Computed values

compound & symmetry & system & functional & remark & highest zone-center phonon [cm⁻¹] & experiment \\
\hline
HfZrN2 & P-6m2 & +3.6% uniaxial strain along [0001] & DFT (PBE) & without LO-TO splitting & 568 & - \\
Au$_{3}$AsS$_{3}$ & R3m, No. 160 & - & r2SCAN meta-GGA & without LO-TO splitting & 351 & - \\
NiFeSb & F$\bar{4}$3m, No. 216 & - & AM05 & not the ground state; without LO-TO splitting & 240 & - \\
CoAgSi2 & Pmc21 & - & MACE-MPA-0 (machine-learned potential) & doubtful: it relaxed to a cell whose proportions differ from the given one's by over 8%; without LO-TO splitting & 338 & - \\
Pt$_{3}$S$_{2}$Se$_{4}$ & C2/m, No. 12 & -0.8% biaxial strain in the (001) plane & PET-MAD-S 1.6+D3(BJ) (machine-learned potential) & doubtful: it relaxed to a cell whose proportions differ from the given one's by over 8%; without LO-TO splitting & 320 & - \\
CuSe & P42/mmc & - & AM05+U & without LO-TO splitting & 236 & CuSe (hexagonal CuSe, P63/mmc): highest zone-centre phonon = 262 cm⁻¹ (powder, micro-Raman spectroscopy) \\
SrGaGeH & P3m1 & -2% biaxial strain in the (10-10) plane & DFT (PBEsol) & without LO-TO splitting & 1114 & - \\
Sn$_{3}$Ge$_{2}$ & P4/mbm, No. 127 & - & PET-OMat-S (machine-learned potential) & without LO-TO splitting & 119 & - \\
InAlPSb & Pmm2 & - & r2SCAN meta-GGA & without LO-TO splitting & 364 & - \\
K$_{2}$Na$_{3}$Br$_{5}$ & I4/mmm, No. 139 & on the lattice of K2Na3Cl5 & r2SCAN meta-GGA & without LO-TO splitting & 242 & - \\
HgZn$_{3}$Se$_{2}$Te$_{2}$ & Pmm2, No. 25 & - & PET-MAD-S 1.6+D3(BJ) (machine-learned potential) & without LO-TO splitting & 216 & - \\
SnS$_{2}$ & - & 2D form, +0.75% biaxial strain in its plane & DFT (PBEsol) & without LO-TO splitting & 352 & - \\